Calculated properties

Task: estimate the DFT-PBEsol result for hexagonal SnNi (P63/mmc, No. 194).
Answer: average volume per atom 16.8 Å³ per atom
In the lab, it shows a volume of 18.18 Å³/atom (diffraction).